First-principles data

With PBEsol+U, we obtain for Fe on the Hf site in Hf2ZrBa3O9 (space group P4/mmm, No. 123) (1 out of 4) (remark: doubtful) a calculated maximum bandgap in the neighbourhood of the Fermi energy of 0.918 eV.
Calculations on Bi on the Zr site (site 1 of 2) in ordered Hf0.25Zr0.75O2 (space group I-42m, No. 121) (16.7% Bi doping) with HSEsol yield a calculated maximum bandgap in the neighbourhood of the Fermi energy of 3.566 eV, a calculated gap between the highest occupied and lowest unoccupied levels of 0.925 eV, a cell spin magnetic moment of 1 μB and a largest single-site spin moment (m_max) of 0.146 μB.
With GGA-PBE, we obtain for GaBaLiF6 (space group P312, No. 149) a calculated maximum bandgap in the neighbourhood of the Fermi energy of 6.141 eV and a calculated gap between the highest occupied and lowest unoccupied levels of 6.141 eV.
Calculations on P substituting for O (next to 2 Cd and 4 Mg) in Mg2CdO3 (space group C2/m) (5.56% P) with GGA-PBEsol yield a calculated maximum bandgap in the neighbourhood of the Fermi energy of 0.862 eV and a calculated gap between the highest occupied and lowest unoccupied levels of 0.000 eV.
Calculations on a neutral Rb vacancy in MgRbBO3 (space group P63/mmc, No. 194) (supercell of 36 atoms) with HSEsol yield a calculated maximum bandgap in the neighbourhood of the Fermi energy of 5.368 eV, a calculated gap between the highest occupied and lowest unoccupied levels of 0.031 eV, a cell spin magnetic moment of 0.992 μB and a largest single-site spin moment (m_max) of 0.099 μB.
Calculations on ordered Hf0.75Zr0.25O2 (space group P-42m, No. 111) with revPBE yield a calculated maximum bandgap in the neighbourhood of the Fermi energy of 4.493 eV and a calculated gap between the highest occupied and lowest unoccupied levels of 4.493 eV.
With HSE, we obtain for a neutral Mg vacancy in Zn2MgCdS4 (space group P3m1, No. 156) (supercell of 32 atoms) (remark: doubtful: the moment doesn't fit the electron count, so bands are partly filled on this k-mesh) a calculated maximum bandgap in the neighbourhood of the Fermi energy of 2.399 eV, a calculated gap between the highest occupied and lowest unoccupied levels of 0.000 eV, a cell spin magnetic moment of 1.012 μB and a largest single-site spin moment (m_max) of 0.263 μB.
With PBE0@PBE, we obtain for a neutral Te vacancy in Ge4SSe2Te (space group Pm) (32-atom cell) a calculated maximum bandgap in the neighbourhood of the Fermi energy of 1.404 eV and a calculated gap between the highest occupied and lowest unoccupied levels of 1.404 eV.
Calculations on Al4Ga2PAs5 (space group P3m1, No. 156) with r²SCAN yield a calculated maximum bandgap in the neighbourhood of the Fermi energy of 1.538 eV and a calculated gap between the highest occupied and lowest unoccupied levels of 1.538 eV.
Calculations on a neutral O vacancy (4-fold site) in Nb2LiNaO6 (space group R3, No. 146) (supercell of 40 atoms) with HSEsol yield a calculated maximum bandgap in the neighbourhood of the Fermi energy of 3.651 eV and a calculated gap between the highest occupied and lowest unoccupied levels of 0.633 eV.
With PBE0, we obtain for neutral interstitial P in AlPS2Se2 (space group P-4, No. 81) (supercell of 24 atoms) a calculated maximum bandgap in the neighbourhood of the Fermi energy of 1.600 eV and a calculated gap between the highest occupied and lowest unoccupied levels of 0.000 eV.
Calculations on Sb substituting for Te (site 4 of 4) in a sheet of Ga3Te2Se (1 in 12) with HSE yield a calculated maximum bandgap in the neighbourhood of the Fermi energy of 1.883 eV, a calculated gap between the highest occupied and lowest unoccupied levels of 0.419 eV and a largest single-site spin moment (m_max) of 0.196 μB.
Calculations on wurtzite GaP with rSCAN yield a calculated maximum bandgap in the neighbourhood of the Fermi energy of 1.724 eV and a calculated gap between the highest occupied and lowest unoccupied levels of 1.724 eV. When GaP (P63mc) is measured, the band gap is 2.19 eV (nanostructure, film, 10 K, photoluminescence excitation).
Calculations on a neutral O vacancy (site 1 of 2) in trirutile Ta2CoO6 (supercell of 36 atoms) with r²SCAN (remark: doubtful) yield a calculated maximum bandgap in the neighbourhood of the Fermi energy of 0.460 eV. When Ta2CoO6 (P42/mnm) is measured, the optical gap is 3.22 eV (taking the gap as direct, at an unstated temperature, by diffuse reflectance, on a powder).
Calculations on a neutral N vacancy (site 4 of 4) in InSc5N6 (space group P2/m, No. 10) (supercell of 24 atoms) with GGA-PBE yield a calculated maximum bandgap in the neighbourhood of the Fermi energy of 0.466 eV and a calculated gap between the highest occupied and lowest unoccupied levels of 0.000 eV.
With HSE06@PBE, we obtain for a neutral Te vacancy in Y2O2Te (space group I4/mmm) (25-atom cell) a calculated maximum bandgap in the neighbourhood of the Fermi energy of 2.199 eV.